| crystal | space group | system | functional | result | experiment |
|---|---|---|---|---|---|
| Ba2MgCd3Ge4 | C222 | -1% biaxial strain in the (001) plane | r2SCAN meta-GGA | longest center-to-vertex distance in the Mg coordination polyhedron 2.754 Å; out-of-plane strain normal to (001) 0.817 % | - |
| MoRhCu4 | F-43m, #216 | - | DFT-LDA | average volume per atom 11.9 Å^3/atom | - |
| orthorhombic CaZrO3 | - | - | rigid-ion Morse (force field) | average volume per atom 12.9 Å^3/atom | volume = 12.87 Å³/atom (diffraction) |
| GdIr3Pt2 | P6/mmm, #191 | - | HSE06 hybrid DFT | calculated energy band gap 0.00 eV | - |